| Crystal | Symmetry | System | Functional | Result | measured |
|---|---|---|---|---|---|
| 4H-SiC | P63mc | at 3 GPa | HSE06@PBE | computed lowest direct band-gap energy E_dir 4.444 eV | SiC (cubic, F-43m) at ambient pressure: smallest direct gap = 6.0 eV (300 K) |
| rock salt zirconium mononitride | - | - | SevenNet-l3i5 (machine-learned potential) | K0 240 GPa | bulk modulus = 216 GPa (single crystal, from measured single-crystal elastic constants) |